{"compound": "BaCaGeS4", "space_group": "P2_1/m, #11", "system": "uniaxial strain ∥ [100]: -2%", "method": "LAK", "computed minimum direct band gap [eV]": 3.364}
{"compound": "Cd5ZnSe5Te", "space_group": "Pmm2", "method": "HSE06", "computed minimum direct band gap [eV]": 1.323}
{"compound": "CdNa6S4", "space_group": "P6_3mc, #186", "system": "constrained to the Na6FeS4 lattice", "method": "PBEsol", "computed minimum direct band gap [eV]": 2.150, "observed": "unstrained CdNa6S4 (P63mc): band gap 2.92 eV (diffuse reflectance)"}
{"compound": "H6Sr2Zn", "space_group": "I4/mmm, #139", "method": "sX-LDA", "computed minimum direct band gap [eV]": 3.324}
{"compound": "Cs2O2Pd", "space_group": "Immm, #71", "method": "HSE06", "computed minimum direct band gap [eV]": 2.705}
{"compound": "Cl4LiLu", "space_group": "I4_1/a, #88", "system": "-1.2% equibiaxial strain in (100)", "method": "HSE06", "computed minimum direct band gap [eV]": 6.225}
{"compound": "Mg3BN3", "space_group": "P4/mmm", "system": "+1.5% uniaxial strain along [001]", "method": "LDA", "computed minimum direct band gap [eV]": 0.695}
{"compound": "BaO3Sb", "space_group": "C2/m, #12", "system": "uniaxial strain ∥ [001]: +2.25%, transverse dimensions constant", "method": "PBEsol", "computed minimum direct band gap [eV]": 1.561, "observed": "unstrained BaO3Sb (breathing-distorted cubic perovskite, Fm-3m): smallest direct gap 2.54 eV (powder, 300 K, diffuse reflectance spectroscopy)"}
{"compound": "SrMoS4", "space_group": "I41/amd", "system": "+4.5% biaxial strain in the (001) plane", "method": "TASK", "computed minimum direct band gap [eV]": 1.966}
{"compound": "Lu2NbO7Sc", "space_group": "Cm, #8", "system": "constrained to the Lu2AlNbO7 lattice", "method": "r2SCAN", "computed minimum direct band gap [eV]": 4.483}
{"compound": "C5H9NO3S", "space_group": "P1, #1", "method": "HSE06+D3(BJ)", "computed minimum direct band gap [eV]": 5.721}
{"compound": "Cu2S2SnTe", "space_group": "Imm2, #44", "method": "PBEsol0", "computed minimum direct band gap [eV]": 1.618}
{"compound": "CuPSSi", "space_group": "R3m, #160", "system": "constrained to the CuSiAsS lattice", "method": "PBEsol", "remark": "doubtful: the gap is so narrow that the bands may be crossed or inverted", "computed minimum direct band gap [eV]": 0.378}
{"compound": "BeMnS2", "space_group": "I-42d, #122", "method": "PBEsol", "computed minimum direct band gap [eV]": 1.715}
{"compound": "BaSrZrTiO6", "space_group": "P4mm", "method": "HSE06", "computed minimum direct band gap [eV]": 3.592}
{"compound": "AgCl3Sn", "space_group": "P1, #1", "method": "WC", "computed minimum direct band gap [eV]": 3.019}